{"compound": "SiO2", "space_group": "P6222", "system": "-1% biaxial strain in the (0001) plane", "method": "Tersoff (force field)", "mean atomic volume [Å^3/atom]": 14.2, "expt.": "unstrained SiO2 (P6222): volume = 13.23 Å³/atom (diffraction)"}
{"compound": "GeSi2N4", "space_group": "Pm", "system": "+1.5% biaxial strain in the (001) plane", "method": "PBEsol", "mean atomic volume [Å^3/atom]": 11.3}